DFT results

| Compound | Symmetry | Case | Functional | Remark | ω$_{max}$(Γ) [1/cm] | measured |
|---|---|---|---|---|---|---|
| MgAg$_{2}$Al$_{2}$ | C2/m | at a pressure of 1.5 GPa | EAM (force field) | doubtful: it relaxed to a cell whose proportions differ from the given one's by over 8%; without LO-TO splitting | 259 | - |
| scheelite CaWO$_{4}$ | - | uniaxial [001] strain of +2%, laterally clamped | r²SCAN | without LO-TO splitting | 922 | unstrained CaWO4 (I41/a): highest zone-centre phonon 911 cm⁻¹ (room-temperature Raman scattering) |
| NbFeCoSi | F$\bar{4}$3m | - | MACE-MPA-0 (machine-learned potential) | without LO-TO splitting | 303 | - |
| Sc$_{2}$S | P4/nmm | - | HSE06 | without LO-TO splitting | 351 | - |